First-principles data

Compound & Symmetry & Case & Theory & Remark & Result & lab value \\
\hline
Cd$_2$OZr$_4$ & No. 2 & - & DFT-r2SCAN & - & lattice constant a 3.308 Å; lattice constant b 6.169 Å; c 7.211 Å; ρ$_{calc}$ 7.399 g/cm3; mean distance to the closest neighbouring atom 2.423 Å; average distance between each Cd atom and its closest neighbour 2.743 Å & - \\
monoclinic wolframite-type CuO$_4$W & - & Y$_{W}$, 1 out of 4 & r²SCAN+rVV10 & not the ground state; doubtful: the moment doesn't fit the electron count, so bands are partly filled on this k-mesh & total spin magnetic moment of the cell 2.586 Bohr magnetons; largest local spin magnetic moment μ$_{spin}$ 0.960 Bohr magnetons & - \\
HfPtGe & P-62m & (10-10) surface, 11.6 Å film & DFT-PBEsol & - & electron work function 3.8 eV & - \\
InS$_2$Sc$_4$ & No. 11 & - & SCAN+rVV10 & - & N(E) within ~0.4 eV of E$_F$ 0.599 states/eV per atom & - \\
Mg3Nb6O11 & P-3m1 & Y substituting for Mg (6-fold site), 1 in 6 & DFT-r2SCAN & - & computed largest E$_g$ near the Fermi energy 0.464 eV; computed gap between the highest occupied and lowest unoccupied levels 0.000 eV & - \\
Ca$_2$Pd$_3$Sb$_2$(1 0 0) surface & No. 12 & 5.0 Å thick & optB88-vdW & - & computed E$_{gap}$ 0.0 eV & - \\
CoIn$_2$Zr$_6$ & No. 189 & - & DFT-PBEsol & - & N(E) within ~0.4 eV of E$_F$ 1.122 states/eV per atom; polycrystalline shear modulus in the Voigt-Reuss-Hill approximation 44.65 GPa; VRH Young's modulus 117.8 GPa; elastic tensor component C$_{11}$ 173.3 GPa; elastic tensor component C$_{12}$ 85.42 GPa; elastic tensor component C$_{13}$ 73.68 GPa & - \\
Al$_2$CuHf$_2$Ni$_3$(11$\bar{2}$0) surface & No. 156 & 10.2 Å thick & DFT (LDA) & - & electron work function 4.6 eV & - \\
AsP & No. 12 & sheet, 3 layers thick & mBEEF & - & computed minimum vertical band gap 0.924 eV & bulk P0.5As0.5 (alloy, Cmce): band gap 0.26 eV (absorption edge from polarised infrared reflection) \\
LiO$_6$Si$_2$V(1 1 0) surface & No. 15 & 12.5 Å thick & HISS & doubtful: this k-mesh is coarse for a metal & ionization potential (IP) 7.2 eV & - \\
SSeSn & No. 15 & sheet, 1-layer slab & HSE06+D3 & - & cleaving energy 0.2 J/m^2 & - \\
In3GaAl2N6 & C2 & (100) surface, 14.9 Å film & DFT-HSE06 & - & computed minimum vertical band gap 2.038 eV & - \\
Au$_2$PdSn$_4$(0 1 0) surface & No. 12 & 6.3 Å thick & PET-OMat-S (machine-learned potential) & - & γ$_{surf}$ 0.6 J/m^2 & - \\
BaMgO$_5$Y$_2$ & No. 71 & - & SevenNet-0 (machine-learned potential) & - & formation energy -3.1 eV per atom & - \\
BO$_3$Rh & No. 167 & Pt$_{Rh}$, 1 out of 8 & DFT-r2SCAN & - & lattice constant a 4.670 Å; c 14.53 Å; average distance from the dopant site to its 6 nearest neighbors 2.080 Å; per-atom volume change ΔV/V$_0$ 1.274 % & - \\
Ti2NbAl5 & I4/mmm & - & DFT-HSE06 & doubtful: it includes the strain energy of another functional's geometry & formation energy -0.5 eV per atom & - \\
Ag$_2$Al$_9$Ti & No. 123 & V$_{Al}^{0}$ (site 1 of 4), 48-atom supercell, elemental reference states & DFT-PBEsol & - & defect formation enthalpy ΔH$_f$ 0.9 eV & - \\
Br$_{10}$CoY$_6$ & No. 2 & - & DFT-HSE06 & - & total magnetic moment per atom 0.1 μB per atom & - \\
Cr2Si2O7 & C2/m & Ni substituting for Cr, 1 in 6 & DFT-r2SCAN & not the ground state & lattice constant a 6.190 Å; lattice constant b 8.190 Å; c 4.617 Å; average distance from the dopant site to its 6 nearest neighbors 2.130 Å; per-atom volume change ΔV/V$_0$ -0.469 % & - \\
Fe4AlSi3 & P4/mmm & neutral Fe vacancy, 32-atom cell & DFT-r2SCAN & - & average nearest-neighbor outward relaxation at the defect site -0.010 Å; maximum host-atom displacement 0.087 Å & - \\
NiSeS & P213 & Co substituting for Ni, 1 in 8 & PBEsol+DMFT & - & largest long-lived d-shell local moment in the paramagnetic state 0.331 Bohr magnetons; largest instantaneous d-shell magnetic moment 1.428 Bohr magnetons & - \\
Ge$_4$Hf$_3$Sb$_4$Sc & No. 107 & - & DFT-r2SCAN & - & ρ$_{calc}$ 9.028 g/cm3; mean distance to the closest neighbouring atom 2.830 Å; lattice constant a 5.374 Å; c 17.30 Å; avg. distance from Hf to its 9 NNs 2.930 Å; avg. distance from Sc to its 9 NNs 2.947 Å & - \\
IrZnZr$_2$(0 1 0) surface & No. 11 & 4.3 Å thick & SG4 & - & N(E) within ~0.2 eV of E$_F$ 0.895 states/eV per atom & - \\
Na$_2$PtS$_2$(1 0 0) surface & No. 36 & 5.3 Å thick & DFT-HSE06 & doubtful: the k-mesh, or the interpolation on it, may be too coarse & computed minimum vertical band gap 0.262 eV & - \\